First-principles data

Sn3SeTeS (C2)
functional: PBEsol
theoretical electronic band gap: 0.00 eV

La2CoSn (R3m)
functional: PET-OMat-S (machine-learned potential)
volume per atom: 26.2 Å^3/atom

strontium magnesium phosphide (Sr2MgP2) (Cmc21, no. 36)
functional: r²SCAN
theoretical density: 3.222 g/cm³
avg. NN distance r_NN: 2.770 Å
cell length a: 4.333 Å
unit cell dimension b: 16.42 Å
c-axis length: 7.575 Å
avg. 1NN shell distance (P site): 2.957 Å

GePb3C3Sn (Amm2, no. 38)
functional: vdW-DF-cx
theoretical electronic band gap: 0.00 eV

intermetallic Ti5Pd (P4/mmm, no. 123)
functional: r2SCAN-L
volume per atom: 16.7 Å^3/atom

gamma′-Ni3Al (Pm-3m)
functional: LDA
magnetic moment: 0.09 μ_B/atom
experimental value: saturation moment per atom 0.0563 μB (magnetization measurement)

molybdenum nitride (MoN) (P63/mmc, no. 194)
functional: HSE06
volume per atom: 9.8 Å^3/atom
experimental value: MoN (P63mc): volume 10.01 Å³/atom (diffraction)

calcium lanthanum oxide (CaLa2O4) (Fd-3m, no. 227)
functional: SevenNet-l3i5+D3(BJ) (machine-learned potential)
volume per atom: 18.4 Å^3/atom

TaSi3Ge4 (Pm, no. 6)
functional: HLE17
theoretical electronic band gap: 0.00 eV

TiAs (P63/mmc)
functional: PBEsol
volume per atom: 16.8 Å^3/atom

intermetallic Li2RhIn (F-43m, no. 216), on the lattice of Li2AgIn
functional: r²SCAN
electron-phonon coupling strength λ: 0.307
electronic MFP λ_e (T = 300 K): 11.32 nm

SnSi6C (P3m1, no. 156)
functional: LDA
density of states N(E) averaged over approximately E_F ± 0.2 eV: 0.182 states/eV per atom

intermetallic Ni2Cu2Al (I4/mmm, no. 139), -1% biaxial strain in the (001) plane
functional: r²SCAN
volume per atom: 11.3 Å^3/atom

RbBiSeTe (R3m, no. 160)
functional: r2SCAN+rVV10
CBM effective mass: 0.18 mₑ

Mg4SbPN6 (Cm)
functional: r²SCAN
theoretical lowest direct band-gap energy E_dir: 3.144 eV

In5Al2AsSb6 (R3m, no. 160)
functional: PET-OMAD-S (machine-learned potential)
minimum optical phonon frequency ω_min at the Γ point (imaginary modes negative): 22.65 cm⁻¹

Zn2C (P63/mmc), on the lattice of Al2C
functional: HSE06
density of states N(E) averaged over approximately E_F ± 0.2 eV: 0.362 states/eV per atom

Ag4CaSb2 (R-3m)
functional: r²SCAN
minimum optical phonon frequency ω_min at the Γ point (imaginary modes negative): 45.54 cm⁻¹

intermetallic Ru2IrNi (Pmm2, no. 25)
functional: HSE12s+SOC
density of states N(E) averaged over approximately E_F ± 0.2 eV: 0.832 states/eV per atom
Fermi-surface average of v_F: 4.174 10⁵ m/s

intermetallic Ta3Nb4 (I4/mmm, no. 139), -2.4% biaxial strain in the (001) plane
functional: r2SCAN+SOC
volume per atom: 17.7 Å^3/atom

ordered Sn0.2Ge0.8 (C2/m, no. 12)
functional: SCAN
remark: doubtful: it includes the strain energy of another functional's geometry
formation energy from the elements: 0.04 eV per atom

calcium copper oxide (Ca2CuO3) (Immm, no. 71)
functional: PBEsol
minimum optical phonon frequency ω_min at the Γ point (imaginary modes negative): 162.4 cm⁻¹

palladium silver antimonide (Pd2AgSb) (Fm-3m, no. 225)
functional: MACE-MPA-0 (machine-learned potential)
remark: without LO-TO splitting
maximum zone-center phonon frequency (no LO-TO splitting): 130 cm⁻¹

rubidium lithium arsenide (RbLi2As) (R-3m, no. 166)
functional: r²SCAN
formation energy from the elements: -0.72 eV per atom

intermetallic Pd5Al3 (Cmmm, no. 65)
functional: PBEsol
formation energy from the elements: -0.86 eV per atom

intermetallic Ca2Rh2Ag (C2/m, no. 12)
functional: HSE06
volume per atom: 21.2 Å^3/atom

intermetallic Ba2FeLi (R3m, no. 160)
functional: SCAN+rVV10
remark: doubtful: it includes the strain energy of another functional's geometry
formation energy from the elements: 0.43 eV per atom

NaTlTeSe4 (Cm, no. 8)
functional: HSE06
theoretical electronic band gap: 1.14 eV

cadmium oxide (CdO) (P63/m, no. 176)
functional: GAM
formation energy from the elements: -0.88 eV per atom
experimental value: CdO (monteponite, Fm-3m): formation enthalpy -258.2 kJ/mol

zinc-blende GaN (F-43m)
functional: PET-OMat-S (machine-learned potential)
total energy per atom referenced to the wurtzite (B4) structure: 2.85 meV/atom

Pb2Si3C4Ge (I-4m2)
functional: r²SCAN
density of states N(E) averaged over approximately E_F ± 0.2 eV: 0.075 states/eV per atom

ScZr3N (Pm-3m)
functional: MACE-MPA-0 (machine-learned potential)
formation energy from the elements: -0.74 eV per atom